LDA run on In2S2Se (P-3m1) finished: calculated band gap = 0.0 eV
PBE run on ZnCd3Te4 (P-43m), -2.4% uniaxial strain along [110] (remark: without LO-TO splitting) finished: highest zone-center phonon frequency = 200 cm⁻¹
PBEsol run on HgPb2S2Te (P3m1) finished: elastic constant C44 = 13.09 GPa, Poisson's ratio (Hill average) = 0.372, longitudinal speed of sound in a polycrystal = 2.261 km/s, transverse speed of sound in a polycrystal = 1.020 km/s, elastic Debye temperature = 110.2 K
LDA run on MgCo2 (P63/mmc), no spin (remark: doubtful) finished: density of states within about 0.4 eV of the Fermi level = 1.324 states/eV per atom
PET-OMat-S (machine-learned potential) run on SnTiCaSrO6 (I-4), -1% biaxial strain in the (100) plane finished: energy relative to the unstrained cell = 2.467 meV/atom, mean in-plane stress, positive in tension = -3.171 GPa
GFN1-xTB (tight binding) run on alpha-tin finished: bulk modulus = 59 GPa [measured: bulk modulus 42.6 GPa (α (diamond cubic))]
SevenNet-0 (machine-learned potential) run on TaCuS3 (Pnma), +1% biaxial strain in the (001) plane finished: volume = 20 Å³ per atom [measured: unstrained TaCuS3 (Pnma): volume 19.80 Å³/atom (diffraction)]
LDA run on Co4NbTa (R-3m), spins ferromagnetic finished: density of states within about 0.4 eV of the Fermi level = 1.485 states/eV per atom, largest spin moment on one atom = 0.005 μB
SevenNet-0 (machine-learned potential) run on TaV2MoSe6 (R3), +1.5% biaxial strain in the (0001) plane finished: volume = 21 Å³ per atom
WC run on Zn3MgO4 (P3m1) finished: mean electron effective mass = 0.20 electron masses
WC run on SnPbNF, 2D sheet, -2.4% biaxial strain in its plane (remark: doubtful: it relaxed to a cell whose proportions differ from the given one's by over 8%) finished: calculated band gap = 0.0 eV
PET-OMat-S+D3(BJ) (machine-learned potential) run on VTi2ZrO8 (Cm) finished: bulk modulus = 161 GPa
PBE run on lithium hexafluoromanganate(IV) (Li2MnF6) (P-3m1), +2% biaxial strain in the (0001) plane finished: largest spin moment on one atom = 2.868 μB
PBEsol run on TiSrN2 (P4/nmm), at 10 GPa (remark: without LO-TO splitting) finished: highest zone-center phonon frequency = 858 cm⁻¹
PBEsol run on VHf3S8, 2D sheet finished: work function = 5.8 eV
PET-OMat-S (machine-learned potential) run on CrNb3C2N2 (Cm) finished: lowest optical phonon at the zone centre (negative if imaginary) = 173.8 cm⁻¹
PBEsol run on BiMg (P-6m2) (remark: without LO-TO splitting) finished: highest zone-center phonon frequency = 201 cm⁻¹
GLLB-SC run on Zn4S3Se (P3m1), at 4.5 GPa finished: calculated band gap = 3.2 eV
PBEsol run on Al3NiCo (R3m), -2% biaxial strain in the (0001) plane finished: volume = 13 Å³ per atom
EAM (force field) run on Co2Fe (R3m) finished: volume = 12 Å³ per atom
r²SCANh run on B2 rubidium bromide, +1.5% uniaxial strain along [110] finished: calculated smallest direct gap = 5.731 eV [measured: unstrained RbBr (Fm-3m): optical gap 6.6 eV (lowest absorption peak)]
PET-OMat-S (machine-learned potential) run on Au (Fm-3m), -0.75% biaxial strain in the (001) plane finished: volume = 18 Å³ per atom [measured: unstrained Au (Fm-3m): volume 16.96 Å³/atom (diffraction)]
PBE run on Nb2TiHf2N5 (Immm), +2.25% biaxial strain in the (010) plane finished: density of states within about 0.2 eV of the Fermi level = 0.440 states/eV per atom, energy relative to the unstrained cell = 21.11 meV/atom, mean in-plane stress, positive in tension = 12.79 GPa
PET-MAD-S 1.6 (machine-learned potential) run on anti-CdCl2-type caesium oxide (R-3m), -1.5% biaxial strain in the (0001) plane (remark: doubtful: it relaxed to a cell whose proportions differ from the given one's by over 8%) finished: volume = 33 Å³ per atom [measured: unstrained Cs2O (R-3m): volume 33.10 Å³/atom (diffraction)]
PBEsol run on alpha-lead(II) fluoride (Pnma), +1.2% biaxial strain in the (001) plane finished: hole mass (harmonic mean over directions) = 1.720 m_e, energy relative to the unstrained cell = 0.713 meV/atom, mean in-plane stress, positive in tension = 1.005 GPa
LDA run on CSi5 (P31m) finished: calculated band gap = 0.0 eV
PBE run on chromium mononitride (CrN) (P63mc), on the lattice of MoN (remark: doubtful) finished: density of states within about 0.4 eV of the Fermi level = 0.743 states/eV per atom
PBEsol run on MgCdZn2S4 (P3m1) finished: volume = 21 Å³ per atom
LDA run on SC16 gallium(III) arsenide (remark: doubtful) finished: lowest optical phonon at the zone centre (negative if imaginary) = 61.69 cm⁻¹
PBE run on Al3PAs2 (I-4m2), +3.6% uniaxial strain along [001] finished: mean transverse strain = -1.090 %
r²SCAN+D3(BJ) run on AlGa2In3Sb6 (C2) finished: calculated smallest direct gap = 0.416 eV
PET-OMat-S (machine-learned potential) run on AlGa4In3Sb8 (Pm) finished: volume = 32 Å³ per atom